Simulation summary

With Stillinger-Weber (force field), we obtain for trigonal HgSeTeZn [P3m1] a volume per atom of 27.7 Å^3/atom.
In the lab, ClGaTe (Pnnm) shows a volume of 28.80 Å³/atom (diffraction). With PET-OMat-S+D3(BJ) (machine-learned potential), we obtain for orthorhombic ClGaTe [Pnnm] a volume per atom of 28.5 Å^3/atom.
Measurements on NiFe (P4/mmm) find a volume of 11.49 Å³/atom (diffraction). With SevenNet-0 (machine-learned potential), we obtain for rhombohedral intermetallic NiFe [R-3m] a volume per atom of 11.3 Å^3/atom.
Calculations on trigonal Bi₃SSe₂ [P-3m1] with MACE-MPA-0 (machine-learned potential) yield a volume per atom of 27.8 Å^3/atom.